When LaIrAl [P-62m] is calculated with r2SCAN, the phonon-limited in-plane resistivity ρab at 300 K is 125.5 μΩ-cm, the c-axis resistivity due to electron-phonon scattering at 300 K is 144.1 μΩ-cm, the electron-phonon coupling constant λ is 0.856 and the mean free path le of conduction electrons at 300 K is 2.337 nm.
We ran rVV10 on GeZr3C3Sn [Pmm2, no. 25] and found that its DOS within ~0.2 eV of EF is 0.481 states/eV per atom.
When RhCu [P4mm, no. 99] (on the lattice of PtCu) is calculated with vdW-DF, the DOS within ~0.2 eV of EF is 1.464 states/eV per atom.
We ran r2SCAN on Cd5NiO6 [C2/m, no. 12] and found that its density ρ is 8.024 g/cc, its avg. NN distance rNN is 2.222 Å, its length of lattice vector a is 5.673 Å, its unit-cell edge length b is 9.813 Å, its c-axis length is 5.658 Å and its β (conventional cell) is 109.6 °.
When N [P6_3/mmc, no. 194] is calculated with r2SCAN+D3(BJ) (remark: doubtful: two programs disagree under rev-vdW-DF2), the atomic volume is 20 A^3/atom.
We ran LDA on RuRhP [F-43m] and found that its DOS within ~0.2 eV of EF is 0.942 states/eV per atom and its Fermi velocity averaged over the Fermi surface is 4.792 10⁵ m/s.
We ran MS-B86bl on BeSiSb2 [I-42d, no. 122] and found that its E_form is 0.1 eV per atom.
We ran revTPSS on Zr2PtIrSi2 [Pmn2_1, no. 31] and found that its DOS within ~0.4 eV of EF is 0.490 states/eV per atom.
We ran r2SCAN on Sr2HgO2Cl2 [C2/m, no. 12] (+1% biaxial strain in the (001) plane, other dimensions held) and found that its softest optical mode frequency at q = 0 (negative if unstable) is 25.13 cm⁻¹, its orientationally averaged electronic relative permittivity εr,∞ is 3.286 and its polarization-averaged long-wavelength refractive index is 1.813.
We ran r2SCAN on Be2Zn3S4Te [R3m, no. 160] (remark: doubtful) and found that its κL along the c axis at 300 K is 12.88 W m⁻¹ K⁻¹.
When Li2ZnGeS4 [I-42m] (on the lattice of Li2ZnGeSe4) is calculated with PBEsol (remark: without LO-TO splitting), the highest-frequency Γ mode without LO–TO splitting is 341 cm⁻¹.
We ran HSE06 on Ge [P-62m, no. 189] and found that its computed VBM–CBM gap is 0.0 eV.
We ran LDA on Heusler Co2MnGa [Fm-3m] (-0.8% uniaxial strain along [110]) and found that its DOS within ~0.2 eV of EF is 0.583 states/eV per atom, its Fermi velocity averaged over the Fermi surface is 1.840 10⁵ m/s, its spin polarization P close to the Fermi level is 77.23 % and its maximum local spin moment is 2.573 μB. Experimentally, unstrained Co2MnGa (L21, Fm-3m) has an ordered moment of 3 μB (for Mn).
We ran HISS on Al2Sn2Se3S [Fmm2] (-1.5% uniaxial strain along [010]) and found that its atomic volume is 25 A^3/atom.
When Cd2SnSe2S2 [Fmm2, no. 42] is calculated with PBEsol (remark: doubtful), the orientationally averaged electronic relative permittivity εr,∞ is 6.924 and the polarization-averaged long-wavelength refractive index is 2.631.
When Cu3Au-type MnZn3 is calculated with MACE-MPA-0 (machine-learned potential) (remark: not the ground state), the atomic volume is 14 A^3/atom. In experiments on MnZn3 (Pm-3m), the volume is 14.38 Å³/atom (diffraction).
We ran SevenNet-0 (machine-learned potential) on HfZr2Rh [P4/mmm, no. 123] and found that its bulk elastic modulus is 118 GPa.
We ran r2SCAN+D3(BJ) on Ba2InO3Cl [P4/nmm, no. 129] and found that its low-frequency dielectric constant is 18.
When InGeTe2 [R-3m] (+3% biaxial strain in the (0001) plane, other dimensions held) is calculated with LDA, the DOS within ~0.2 eV of EF is 0.466 states/eV per atom and the Fermi velocity averaged over the Fermi surface is 7.021 10⁵ m/s.
When CaAl3Zn [I4mm, no. 107] is calculated with SevenNet-0 (machine-learned potential), the GH is 18.78 GPa, the aggregate Young's modulus Y (VRH) is 50.92 GPa, the elastic stiffness coefficient c11 is 73.93 GPa, the elastic stiffness coefficient c12 is 43.02 GPa, the elastic stiffness coefficient c13 is 51.61 GPa and the elastic stiffness coefficient c33 is 98.48 GPa.
When SrPdCu4 [F-43m] is calculated with HISS+SOC, the atomic volume is 16 A^3/atom.
We ran r2SCAN on K2PbI4 [C2/m, no. 12] (remark: without LO-TO splitting) and found that its highest-frequency Γ mode without LO–TO splitting is 116 cm⁻¹.
We ran PBEsol on TaIrSi [F-43m, no. 216] (-0.75% biaxial strain in the (001) plane) and found that its softest optical mode frequency at q = 0 (negative if unstable) is 203.2 cm⁻¹, its average κL at 300 K is 50.41 W m⁻¹ K⁻¹, its lattice contribution to the thermal conductivity normal to the c axis at 300 K is 50.87 W m⁻¹ K⁻¹, its κL along the c axis at 300 K is 49.49 W m⁻¹ K⁻¹ and its direction-averaged lattice contribution to the thermal conductivity at 300 K with every element isotopically pure is 50.97 W m⁻¹ K⁻¹.
We ran revTPSS on Zr3PbO8 [C222] (remark: doubtful: it includes the strain energy of another functional's geometry) and found that its E_form is -2.8 eV per atom.